Simulation summary

Au1 B4 N4 Rb1 [Pmm2, orthorhombic]; r2SCAN+rVV10; crystallographic density Dx: 4.40 g cm⁻³; energy of cohesion: 6.03 eV/atom
Na3InCl6 [P-31c]; HSE; theoretical Eg^dir: 5.40 eV
Ba1 Cu2 Ge4 Th3 [R-3m, rhombohedral]; r²SCAN; crystallographic density Dx: 8.19 g cm⁻³; energy of cohesion: 5.05 eV/atom; N(EF): 0.27 per eV per atom
F1 O1 Y1 [P4_222, tetragonal]; r²SCAN; crystallographic density Dx: 5.20 g cm⁻³; energy above the convex hull of competing phases: 74 meV per atom; energy of cohesion: 6.75 eV/atom; vs experiment: F1 O1 Y1 (phase not stated): density 5.18 g/cm³
B2 Ba1 H1 Ir2 [I4mm, tetragonal]; r²SCAN; magnetic moment per atom: 0.0 μ_B/atom
Ca1 Mg1 S4 Si1 [Pnma, orthorhombic]; a calculation of Eu²⁺'s light (r2SCAN+U ΔSCF and a learned potential's force constants); emission linewidth of Eu²⁺ at T = 300 K: 222 meV
Br2 Cs1 F1 [P-6m2, hexagonal]; DD-r2SCANH with spin-orbit coupling; lowest direct band-to-band transition energy minus band gap in DD-r2SCANH: 0.00 eV
Br1 F5 Y2 [P2_1/c, monoclinic]; r²SCAN; atomic volume: 15 Å^3/atom
Ba1 Ge1 Rh2 Si1 [I4mm, tetragonal]; r²SCAN; magnetic moment per atom: 0.0 μ_B/atom
Ir/Co2/Re1/Ag2 stack under +0.5% strain; GGA-PBEsol; areal strain energy of the magnetic and capping films: 1.67 J m-2
As2 Bi1 O8 Tl1 [I-4m2, tetragonal]; HSE; theoretical band-gap energy: 2.4 eV
Dy [Im-3m], no spin; r²SCAN; atomic volume: 32 Å^3/atom; vs experiment: Dy (P63/mmc): volume 31.52 Å³/atom (diffraction)
Ag1 O8 Sb1 V2 [C2/m, monoclinic]; LDA; magnetic moment per atom: 0.0 μ_B/atom
Rb2CaMgCl6 [I4/m]; r2SCAN+rVV10; atomic volume: 27 Å^3/atom
F–Y pair (3-fold coordinated F) in 2-nm-thick HfO2 on top of 1.4-nm-thick SiO2; GGA-PBEsol; equivalent oxide thickness teq: 1.85 nm
(100)-oriented Li1 Mg1 O12 Ta4 surface [Cmmm, orthorhombic]; r²SCAN; electron work function: 8.1 eV
(210)-oriented B2 CoGa surface [Pm-3m, cubic]; RPBE; adsorption energy of atomic hydrogen at the GGA-RPBE level: -0.52 eV; adsorption energy of atomic sulfur at the GGA-RPBE level: -1.58 eV; RPBE adsorption energy difference E_ads(H) − E_ads(S): 1.06 eV
GaSe, doped with 10^17.9 cm⁻³ Zn, grown at 900 °C with anion share 1 and 10^0 bar of hydrogen; VASP (PBEsol with hybrid band edges); log₁₀ of the valence-band hole concentration in cm⁻³: 15.59; μ − μ_sat: -0.0778 eV
CoSi2–Si junction (A orientation, doping density 2 × 10²⁰ cm⁻³, B fraction 2/3 in plane 2); GGA-PBEsol; interfacial separation energy: 3.05 J m-2; Fermi-level depth (in the slab's own bands): 0.00 eV
Ca2 O8 Pt3 [R-3m, rhombohedral]; r²SCAN; atomic volume: 13 Å^3/atom; vs experiment: volume 13.13 Å³/atom (diffraction)
Cd1 Cu1 Ti2 [P4/nmm, tetragonal]; r²SCAN; crystallographic density Dx: 6.86 g cm⁻³; energy above the convex hull of competing phases: 6 meV per atom; energy of cohesion: 3.68 eV/atom; N(EF): 0.49 per eV per atom
Bi1 O4 P1 [I4_1/a, tetragonal]; r²SCAN; electronic contribution to the dielectric constant from r2SCAN: 4.54
ZrCu4Al8 [I4/mmm]; r²SCAN; formation energy per atom: -0.2 eV/atom
9 µm of 4H-BP, doped to 2e15 cm⁻³; VASP (PBE); breakdown voltage VB: 737 V; peak breakdown field: 0.988 MV/cm; field at which the electron impact ionization coefficient reaches 10⁴ cm⁻¹: 1.26 MV/cm; drift velocity of electrons at the breakdown electric field: 0.880 10⁷ cm/s